Computed values

Calculations on cubic CsPbBr3 in Pm-3m (+1% uniaxial strain along [110]) with r²SCAN yield a hole effective mass mh* harmonically averaged over directions of 0.179 m₀, an E_strained − E_unstrained of 0.188 meV atom⁻¹ and an axial stress under uniaxial loading (tensile positive) of 0.163 GPa. As measured, unstrained CsPbBr3 (Pnma) has a hole mass of 0.24 m_e (single crystal, angle-resolved photoelectron spectroscopy).

Calculations on C6H9N3S2 in P21 (-3% biaxial strain in the (001) plane) with DFT-LDA yield a hole effective mass mh* harmonically averaged over directions of 3.772 m₀.

With r²SCAN, we obtain for tetragonal CsAgCdS₂ in I4̄m2 a hole effective mass mh* harmonically averaged over directions of 0.769 m₀ and a median of the optical transition energies of 6.266 eV.

Calculations on monoclinic MgInF₅ in C2/c with GGA-PBEsol (remark: doubtful) yield a hole effective mass mh* harmonically averaged over directions of 3.739 m₀.

Calculations on tetragonal Cs₂NbO₃F in I4mm (using the Rb₂NbO₃F cell parameters) with vdW-DF2 yield a hole effective mass mh* harmonically averaged over directions of 1.783 m₀.

With r²SCAN, we obtain for Hf2TiGeO8 in Cmmm a hole effective mass mh* harmonically averaged over directions of 1.811 m₀, a Hill shear modulus of 119.7 GPa, an E_Hill of 307.8 GPa, a Voigt-Reuss-Hill Poisson ratio ν_VRH of 0.286 and a polycrystalline P-wave velocity of 7.287 km/s.

With rVV10, we obtain for monoclinic SiF₄ (silicon(IV) fluoride) in C2/c (+1% biaxial strain parallel to (001)) (remark: doubtful) a hole effective mass mh* harmonically averaged over directions of 7.190 m₀.

With r²SCAN, we obtain for triclinic C₆H₁₀N₄O in P1̄ (remark: doubtful) a hole effective mass mh* harmonically averaged over directions of 5.232 m₀.

Calculations on triclinic C₇H₅Br₂NO₂ in P1̄ (uniaxially strained by -3% along [001]) with r2SCAN+rVV10 yield a hole effective mass mh* harmonically averaged over directions of 2.704 m₀, an E_strained − E_unstrained of 0.263 meV atom⁻¹ and an axial stress under uniaxial loading (tensile positive) of -0.316 GPa.

With optB88-vdW, we obtain for monoclinic C₇H₃F₂N in P2₁/m (P = 3 GPa) (remark: doubtful) a hole effective mass mh* harmonically averaged over directions of 2.578 m₀.

Calculations on monoclinic CsRbAgAs in P2₁/m with rSCAN yield a hole effective mass mh* harmonically averaged over directions of 1.701 m₀.

With r2SCAN+D3(BJ), we obtain for monoclinic C₆H₇N₃O₃ in P2₁/c (-0.8% biaxial strain parallel to (001)) (remark: doubtful) a hole effective mass mh* harmonically averaged over directions of 5.521 m₀.

Calculations on SiCl2F3I in Cmce (at 0.5 GPa) with DFT-LDA yield a hole effective mass mh* harmonically averaged over directions of 1.273 m₀.

With r2SCAN+D4, we obtain for monoclinic C₄H₁₀N₁₂O₈ in C2/c (P = 6 GPa) a hole effective mass mh* harmonically averaged over directions of 1.920 m₀.

Calculations on rhombohedral LaSn₂TaO₆ in R3̄ with r²SCAN yield a hole effective mass mh* harmonically averaged over directions of 0.702 m₀.

Calculations on monoclinic Zn₂Si₂P₃Sb in C2 (using the Zn₂Si₂P₃As cell parameters) with r²SCAN yield a hole effective mass mh* harmonically averaged over directions of 0.234 m₀.

With rev-vdW-DF2, we obtain for triclinic CF₅NS₂ in P1̄ (remark: doubtful: two programs disagree under rev-vdW-DF2) a hole effective mass mh* harmonically averaged over directions of 5.263 m₀.

Calculations on triclinic C₅H₆N₂O₅ in P1̄ (-1.2% biaxial strain parallel to (001)) with r2SCAN+D3(BJ) yield a hole effective mass mh* harmonically averaged over directions of 2.243 m₀, an E_strained − E_unstrained of 0.283 meV atom⁻¹ and a ⟨σ∥⟩ (tension positive) of -0.399 GPa.

Calculations on AlGeTaO6 in P42nm (+3% uniaxial strain along [001], other dimensions held) with BEEF-vdW yield a hole effective mass mh* harmonically averaged over directions of 1.683 m₀.

Calculations on CaCu2Se2 in P-3m1 with SCAN yield a hole effective mass mh* harmonically averaged over directions of 0.322 m₀.

Calculations on monoclinic Ga₂AlP₃ in Cm (+2% biaxial strain parallel to (010)) with WC yield a hole effective mass mh* harmonically averaged over directions of 0.289 m₀.

Calculations on ilmenite-type MgGeO3 in R-3 (-1% uniaxial strain along [1-100]) with optPBE-vdW (remark: doubtful) yield a hole effective mass mh* harmonically averaged over directions of 1.793 m₀.

Calculations on trigonal Sn₄TiSSe₉ in P3m1 with r2SCAN+rVV10 yield a hole effective mass mh* harmonically averaged over directions of 1.069 m₀, a Hill shear modulus of 20.46 GPa, an E_Hill of 51.00 GPa, an elastic modulus C11 of 116.8 GPa and an elastic modulus C12 of 30.51 GPa.

Calculations on 4H-germanium carbide with GFN1-xTB (tight binding) yield a hole effective mass mh* harmonically averaged over directions of 0.569 m₀.